DFT results

AlN [Fm-3m], (001) surface, 8.1 Å film
functional: DFT (PBEsol)
electron affinity: 1.54 eV
measured: AlN (phase not stated): electron affinity = 1.9 eV (clean surface, approximate)

CoAl2 (0 0 1) surface [I4/mmm, no. 139], 8.3 Å film
functional: PET-OMat-S (machine-learned potential)
surface energy: 1.30 J/m²

K2GeF6 (10-10) surface [P-3m1, no. 164], 9.7 Å film
functional: DFT (PBEsol)
ionization potential: 7.39 eV

SrMnSbF [P4/nmm, no. 129], Zn substitutional on Mn, 1 in 8
functional: PBE+U
theoretical widest gap near the Fermi level: 0.874 eV
theoretical gap between filled and empty levels: 0.874 eV

LaSn2 (1 0 0) surface [Cmmm, no. 65], 9.1 Å film
functional: DFT (PBEsol)
work function: 3.54 eV

Ge (0 0 1) surface [P4_32_12, no. 96], 7.0 Å film, hydrogen-capped
functional: DFT (PBE)
remark: doubtful: it includes the strain energy of another functional's geometry
surface energy relative to the bulk and H2 molecules: 0.512 J/m²

VTaC2 [P-6]
functional: DFT (PBEsol)
volume: 10.5 Å³ per atom

ordered GaTe0.25Se0.5S0.25 [P3m1, no. 156], P substitutional on S, 1 in 4
functional: PBE+D3(BJ)
substitution energy: 1.41 eV

Sb2STe2, sheet
functional: r2SCAN meta-GGA
theoretical widest gap near the Fermi level: 1.064 eV
theoretical gap between filled and empty levels: 1.064 eV

NbC [P6_3/mmc, no. 194]
functional: DFT (PBE)
density of states within about 0.4 eV of the Fermi level: 0.478 states/eV per atom

MoSeTe [P3m1]
functional: DFT-LDA
theoretical gap between filled and empty levels: 0.096 eV

rock-salt PbTe (0 0 1) surface, 19.3 Å film
functional: DFT-LDA
electron affinity: 3.98 eV
measured: PbTe (Fm-3m): electron affinity = 4.7 eV

HfNbN2 [P-6m2, no. 187], W substitutional on Nb, 11.1% W
functional: DFT (PBE)
density of states within about 0.4 eV of the Fermi level: 0.357 states/eV per atom

W, thin (110)-oriented layer, about 13 Å thick, with Ru for the outermost W
functional: DFT (PBEsol)
work function: 4.70 eV

ordered Ge1.5Si1.5N4 [P-6, no. 174], neutral Li interstitial defect, 28-atom cell, from the pure elements
functional: DFT (PBE)
defect formation energy: 1.26 eV

orthorhombic PbCl2
functional: DFT (PBEsol)
volume: 25.5 Å³ per atom
measured: volume = 25.91 Å³/atom (diffraction)